{"formula": "La4Ni3O10", "sg": "Cmce", "xc": "B3LYP", "atomic volume [Å³ per atom]": 12.7, "measured": "volume = 12.16 Å³/atom (diffraction)"}